First-principles data

We ran HSE06 on IrCoNi2Al4 [Pmm2] and found that its density of states within about 0.4 eV of the Fermi level is 0.292 states/eV per atom. When LiLa2RuO6 [P21/c] (+2.4% biaxial strain in the (001) plane, other dimensions held) is calculated with PBEsol, the net magnetic moment is 0.3 μB/atom. When Mo3NiZr2 [#166] is calculated with HSE06, the calculated band gap is 0.0 eV. When NbO3 [#11] is calculated with r2SCAN+D3(BJ), the mean distance from the O site to its first shell of neighbours is 2.127 Å. When Ge3Se5Sn3Te [#99] (under biaxial strain of +1.6% in the (001) plane) is calculated with HSE06, the strain normal to the (001) plane is -0.196 %. We ran revTPSS on Al2Ge2O7 [#15] (remark: doubtful: it includes the strain energy of another functional's geometry) and found that its formation energy is -2.2 eV/atom. We ran PET-OMat-S (machine-learned potential) on Au5Rh [#12] and found that its bulk modulus is 146 GPa. When Co3Ga6Ni2Rh [#139] is calculated with HSE06 (remark: doubtful), the net magnetic moment is 0.4 μB/atom. We ran PBEsol on Al4CuGe2Sc [#166] (shear strain of +2.4% between the [0001] and [11-20] directions) and found that its density of states within about 0.2 eV of the Fermi level is 0.201 states/eV per atom, its energy relative to the unstrained cell is 1.859 meV/atom and its shear stress is 1.421 GPa. When CrGe4NiY2 [#38] is calculated with vdW-DF2 (remark: not the ground state), the formation energy is -0.3 eV/atom. We ran r2SCAN on Co2FeNi [#119] (under biaxial strain of -1.6% in the (001) plane) and found that its volume is 11 Å³/atom. We ran LDA on WSe2 [P-6m2] (at 1 GPa) and found that its hole mass (harmonic mean over directions) is 0.834 m_e. When WSe2 (monolayer, P63/mmc) is measured, the hole mass is 0.45 m_e (monolayer, temperature dependence of Shubnikov-de Haas oscillation amplitude). We ran SevenNet-0 (machine-learned potential) on Al3EuMg [#119] and found that its lowest optical phonon at the zone centre (negative if imaginary) is 81.04 cm⁻¹. When Li5PSe [#123] (using the Li5PS cell parameters) is calculated with r2SCAN, the hole mass (harmonic mean over directions) is 0.465 m_e. We ran LDA on Ag2Cu3Ru4 [#44] (pressurized to 8 GPa) and found that its density of states within about 0.2 eV of the Fermi level is 0.912 states/eV per atom. We ran HSE06+D3(BJ) on ClHHfS [#160] and found that its calculated smallest direct gap is 3.422 eV and its hole mass (harmonic mean over directions) is 0.791 m_e. When SnC2N2Se2 [P-1] is calculated with r2SCAN+rVV10, the mean electron effective mass is 1.18 m_e. We ran vdW-DF on NbSe4W [#6] and found that its volume is 24 Å³/atom. When TiIr [Pm-3m] is calculated with LDA, the density of states within about 0.2 eV of the Fermi level is 1.731 states/eV per atom. When Ba3Ge16Ni4 [#139] is calculated with PBE, the formation energy is -0.3 eV/atom. When CuAuAgIn [Pmm2] is calculated with SOGGA11, the formation energy is -0.1 eV/atom. When CoIr7Ru4 [#5] (-2.4% uniaxial deformation along [010]) is calculated with HSE06, the density of states within about 0.4 eV of the Fermi level is 0.684 states/eV per atom, the energy relative to the unstrained cell is 17.12 meV/atom and the uniaxial stress, positive in tension is -17.57 GPa. When Pu2C3-type yttrium sesquicarbide (+1.6% uniaxial deformation along [001]) is calculated with PET-OMat-S (machine-learned potential), the energy relative to the unstrained cell is 2.264 meV/atom and the uniaxial stress, positive in tension is 3.164 GPa. When NTi3Zr3 [#1] is calculated with r2SCAN, the volume is 18 Å³/atom.